compound & space group & case & theory & remark & result & measured \\
\hline
orthorhombic Ta$_2$AsP(010) & #44 & 6.8 Å thin film & PBEsol & - & density of states N(E) averaged over approximately E$_F$ ± 0.2 eV 0.511 states/eV per atom & - \\
MoP2 & C2/m & (100) surface, 7.4 Å film & PBE & - & density of states N(E) averaged over approximately E$_F$ ± 0.2 eV 0.431 states/eV per atom & - \\
Pt$_3$Sc$_2$Si$_2$ & - & thin (010)-oriented layer, ~9 Å thick, outermost Sc replaced by Hf & PBE & - & density of states N(E) averaged over approximately E$_F$ ± 0.2 eV 0.390 states/eV per atom & - \\
trigonal PtSeTe(10$\bar{1}$0) & #164 & 6.8 Å thin film & PBE & - & density of states N(E) averaged over approximately E$_F$ ± 0.2 eV 0.166 states/eV per atom & - \\
CuAl$_2$ & - & thin (101)-oriented layer, approximately 10 Å thick & r2SCAN & - & density of states N(E) averaged over approximately E$_F$ ± 0.2 eV 0.363 states/eV per atom & - \\
trigonal Si$_2$CGe & #156 & - & r2SCAN & - & density of states N(E) averaged over approximately E$_F$ ± 0.2 eV 0.175 states/eV per atom & - \\
L10 FePt & P4/mmm & - & LDA & - & density of states N(E) averaged over approximately E$_F$ ± 0.2 eV 0.711 states/eV per atom; average Fermi velocity 4.574 10⁵ m/s; spin polarization ratio near the Fermi energy -24.76 %; largest atomic spin magnetic moment 2.766 μB & ordered moment = 2.8 μB (for Fe, by neutron diffraction, on a bulk sample) \\
tantalum monocarbide & - & thin (001)-oriented layer, ~11 Å thick, outermost Ta replaced by Zr & BLYP & - & density of states N(E) averaged over approximately E$_F$ ± 0.2 eV 0.338 states/eV per atom & - \\
RuWO5 & Amm2 & (010) surface, 5.9 Å film & PBEsol & - & density of states N(E) averaged over approximately E$_F$ ± 0.2 eV 0.472 states/eV per atom & - \\
C54-titanium disilicide(100) & - & 7.2 Å thin film & r2SCAN & - & density of states N(E) averaged over approximately E$_F$ ± 0.2 eV 0.572 states/eV per atom & - \\
rhombohedral AuPt(10$\bar{1}$0) & #166 & 6.5 Å thin film & LDA & - & density of states N(E) averaged over approximately E$_F$ ± 0.2 eV 1.005 states/eV per atom & - \\
Sn$_2$PdAu & - & thin (11$\bar{2}$0)-oriented layer, approximately 8 Å thick & r2SCAN & - & density of states N(E) averaged over approximately E$_F$ ± 0.2 eV 0.586 states/eV per atom & - \\
tetragonal Au$_2$Sc & #139 & - & PBEsol & - & density of states N(E) averaged over approximately E$_F$ ± 0.2 eV 0.351 states/eV per atom; average Fermi velocity 5.756 10⁵ m/s & - \\
monoclinic AlMg(001) & #10 & 7.6 Å thin film & PBEsol & doubtful & density of states N(E) averaged over approximately E$_F$ ± 0.2 eV 0.443 states/eV per atom & - \\
hexagonal PdLi(11$\bar{2}$0) & #187 & 9.6 Å thin film & PBEsol & doubtful & density of states N(E) averaged over approximately E$_F$ ± 0.2 eV 0.396 states/eV per atom & - \\
AuCuCd2Pb2 & F222 & - & revPBE+D3(BJ) & doubtful & density of states N(E) averaged over approximately E$_F$ ± 0.2 eV 0.347 states/eV per atom & - \\
orthorhombic PdPtSi$_2$ & #31 & - & vdW-DF & - & density of states N(E) averaged over approximately E$_F$ ± 0.2 eV 0.260 states/eV per atom & - \\
fcc copper(111) & - & 12.4 Å thin film & LDA & - & density of states N(E) averaged over approximately E$_F$ ± 0.2 eV 0.308 states/eV per atom & - \\
La3Ga & Pm-3m & (111) surface, 5.7 Å film & PBE & - & density of states N(E) averaged over approximately E$_F$ ± 0.2 eV 1.299 states/eV per atom & - \\
AlB2N2P & Imm2 & (100) surface, 6.4 Å film & r2SCAN & - & density of states N(E) averaged over approximately E$_F$ ± 0.2 eV 0.076 states/eV per atom & - \\
PtPd2Ni3Si3 & Amm2 & (010) surface, 5.3 Å film & PBE & - & density of states N(E) averaged over approximately E$_F$ ± 0.2 eV 0.352 states/eV per atom & - \\
orthorhombic distrontium cuprate & #71 & - & SCAN & - & density of states N(E) averaged over approximately E$_F$ ± 0.2 eV 0.111 states/eV per atom & - \\
Pt2Mo-type VNi2 & Immm & (001) surface, 14.8 Å film & LDA & - & density of states N(E) averaged over approximately E$_F$ ± 0.2 eV 1.044 states/eV per atom & - \\
white tin (tin) & - & (100) slab, 17.3 Å thin film & r²SCAN+SOC & - & density of states N(E) averaged over approximately E$_F$ ± 0.2 eV 0.437 states/eV per atom & - \\